Calculated properties

Ta₂Os₆B (space group Fm3̄m, no. 225)
functional: Eliashberg theory (on r2SCAN's linear response, with PBEsol's spin-orbit correction)
Sommerfeld coefficient γ (r2SCAN, SOC-corrected where applicable): 10.52 mJ/(mol K²)
superconducting transition temperature from anisotropic Eliashberg theory in r2SCAN, including any correction for spin-orbit coupling: 0.2 K
λep (r2SCAN, with any SOC correction): 0.32
superconducting critical temperature Tc (isotropic Migdal–Eliashberg, r2SCAN, with any spin–orbit coupling correction): 0.0 K
twice the first moment of the Eliashberg function α²F(ω): 274 meV²
logarithmic average phonon frequency ω_log in r2SCAN, including any spin-orbit correction: 18.7 meV

BaCaMgAs₂ (space group Cmc2₁, no. 36)
functional: r2SCAN+rVV10
D_calc: 4.18 g/cc
formation energy ΔEcp relative to the most competing phases: -35 meV atom⁻¹
E_coh: 3.80 eV/atom

Sr₃Sn₂O₇ (space group Cmcm, no. 63)
functional: DD-r2SCANH with spin-orbit coupling
DD-r²SCANH Eg(min. direct) − Eg(fundamental): 0.13 eV

ScZnAl₂ (space group P4/mmm, no. 123), (2 1 2) slab
functional: r²SCAN
vacuum work function: 4.04 eV

B33 ZrNi
functional: r²SCAN
formation energy: -0.46 eV/atom
experiment: formation enthalpy = -97.1 kJ/mol (powder, calorimetry)

BaIBr (space group Pnma)
functional: a thermal average over PBEsol's bands (fitted to HSE06's, with spin-orbit coupling)
n-type conductivity effective mass from HSE06 bands: 0.539 m_e
HSE06 hole conductivity mass m*_cond: 1.202 m_e

Sc₅SeS₄ (space group R3̄m, no. 166)
functional: linear response in PBEsol
electron-phonon coupling constant λ: 0.70

MnZr2O6 (space group C2/m)
functional: r2SCAN+U
r2SCAN+U BTE phonon MFP at 50% thermal conductivity accumulation at 300 K: 45.8 nm
relative weight of four-phonon processes in the scattering of heat-conducting phonons at 300 K (r2SCAN+U Boltzmann transport): 2.7 %